Simulation summary

NiSe (space group R-3m, rhombohedral); BEEF-vdW; volume per atom: 19.2 Å³ per atom; vs lab value: NiSe (P63/mmc): volume = 15.55 Å³/atom (diffraction)
Sc$_{2}$O (space group I4$_{1}$/amd, tetragonal); DFT (r2SCAN); volume per atom: 15.5 Å³ per atom
Hf$_{2}$Ta$_{2}$C$_{3}$ (space group I4/mmm, tetragonal); DFT (PBEsol); volume per atom: 13.0 Å³ per atom
SrZnAsH (space group P3m1); DFT (r2SCAN); volume per atom: 18.6 Å³ per atom
Ag$_{3}$Mg$_{2}$BiO$_{6}$ (space group C2/m, monoclinic); MACE-MPA-0 (machine-learned potential); volume per atom: 14.2 Å³ per atom
Be$_{4}$Zn$_{2}$S$_{3}$Se$_{3}$ (space group P3m1, trigonal); DFT (PBEsol); volume per atom: 17.2 Å³ per atom
Cd$_{2}$HgSSe$_{2}$ (space group P1, triclinic); Stillinger-Weber (force field); volume per atom: 26.8 Å³ per atom
BaCa2LaNi (space group P4/mmm); r²SCAN+rVV10; volume per atom: 36.6 Å³ per atom